orthorhombic Bi₂I₄O₁₃ (P2₁2₁2₁) by RPBE (remark: it relaxed far from the starting structure) -> length of lattice vector a 6.621 angstrom, unit-cell edge length b 13.211 angstrom, unit-cell parameter c 17.512 angstrom [experimental value: a = 5.683, b = 12.394, c = 16.849 Å (163 K, diffraction, on the paper's own axes)]
C15 ZrCo₂ by revTPSS -> net magnetic moment μ 0.10 μ_B/atom
ThCr2Si2-type BaPd₂As₂ by rev-vdW-DF2 -> longitudinal wave velocity vl 3.92 km s⁻¹, transverse speed of sound 2.10 km s⁻¹, TD 250 K [experimental value: BaPd2As2 (ThCr2Si2-type tetragonal, I4/mmm): Debye temperature = 137 K (single crystal, calorimetric, specific heat)]
orthorhombic aluminum oxyhydroxide (Pmn2₁) by rev-vdW-DF2 -> mean atomic volume 7.2 Å^3/atom [experimental value: volume = 7.05 Å³/atom (diffraction)]
witherite (BaCO3) (Pnma) by HSE -> calculated band gap Eg 6.28 eV
orthorhombic potassium peroxide (Cmce) by optB88-vdW -> mean atomic volume 18.8 Å^3/atom [experimental value: volume = 19.10 Å³/atom (diffraction)]
orthorhombic mercuric chloride (Pnma) by rVV10 -> E_f -0.74 eV atom⁻¹ [experimental value: formation enthalpy = -224 kJ/mol (298 K)]
cubic antimony trioxide (Fd3̄m) by r2SCANh -> calculated band gap Eg 4.35 eV [experimental value: band gap = 4.2 eV (senarmontite)]
orthorhombic potassium triniobate (Cmcm), structure from r2SCAN relaxation by r2SCAN with independent particles and HSE06's gap, where absorption reaches 1 per μm (remark: by direct transitions alone, 0.29 eV above the indirect gap) -> calculated optical gap E_opt 4.41 eV [experimental value: band gap = 3.7 eV (powder)]
hexagonal rhenium tetraboride (P6₃/mmc) by MS2 -> E_f -0.08 eV atom⁻¹
Co3Al2Si3O12 (Ia-3d) by AM05 -> spin magnetic moment of Co 2.53 μ_B
cubic lanthanum hexaboride (Pm3̄m) by B3LYP -> length of lattice vector a 4.164 angstrom [experimental value: a = 4.156 Å (cubic hexaboride)]
chalcopyrite lithium gallium telluride by HSEsol -> mean atomic volume 29.1 Å^3/atom
wurtzite cadmium selenide by PBE0 -> calculated band gap Eg 2.13 eV [experimental value: band gap = 1.75 eV (298 K)]
paraelectric antimony sulfoiodide by r2SCAN+rVV10 -> static dielectric constant κ 120.0 [experimental value: SbSI (phase not stated): static permittivity = 2000 (273 K, at 100 kHz)]
orthorhombic SmBiW₂O₉ (Pnma) by GGA-PBE -> length of lattice vector a 32.918 angstrom, unit-cell edge length b 5.738 angstrom, unit-cell parameter c 4.026 angstrom [experimental value: a = 32.38, b = 5.664, c = 3.996 Å (293 K, diffraction, on the paper's own axes)]
corundum-type Co₄Nb₂O₉ by PBE+U -> calculated band gap Eg 2.32 eV
beta-sodium disulfide by revTPSS -> E_f -0.91 eV atom⁻¹ [experimental value: formation enthalpy = -398 kJ/mol (powder, 298.15 K, experimental value quoted from the National Bureau of Standards tables)]
Tl2Cd2(SO4)3 (P213) by rVV10 -> E_f -1.39 eV atom⁻¹
Co2FeGa (Fm-3m) by revPBE+D3 -> spin magnetic moment of Co 1.22 μ_B, spin magnetic moment of Fe 2.76 μ_B
cubic BaF2 (Fm-3m) by GGA-PBE -> polycrystalline shear modulus G 24.0 GPa, isotropic Young's modulus 62.6 GPa, orientation-averaged Poisson's ratio 0.307, elastic stiffness coefficient c11 87.5 GPa, elastic stiffness coefficient c12 37.2 GPa, elastic stiffness coefficient c13 37.2 GPa [experimental value: shear modulus = 25.2 GPa, Young's modulus = 65 GPa (cubic, 293 K, polycrystal average from single-crystal data), Poisson's ratio = 0.31 (fluorite), C11 = 90.7 GPa (frankdicksonite, single crystal, 298 K), C12 = 41 GPa (293 K)]
rutile zinc fluoride (P4₂/mnm) by PBE+D3 -> polycrystalline shear modulus G 33.4 GPa, isotropic Young's modulus 90.5 GPa, orientation-averaged Poisson's ratio 0.353, elastic stiffness coefficient c11 116 GPa, elastic stiffness coefficient c12 90.8 GPa, elastic stiffness coefficient c13 86.4 GPa [experimental value: shear modulus = 39.37 GPa (rutile, 296 K, Hill average from single-crystal elastic constants, ultrasonic pulse), Poisson's ratio = 0.341 (rutile, 298 K, Hill average of single-crystal constants, ultrasonic pulse), C11 = 125.5 GPa, C12 = 91.8 GPa, C13 = 83 GPa]
Ru2TiGe (Fm-3m) by revPBE+D3 -> E_f -0.80 eV atom⁻¹
otavite (CdCO3) (R-3c) by r2SCAN+D4 -> mean atomic volume 11.4 Å^3/atom [experimental value: volume = 11.39 Å³/atom (diffraction)]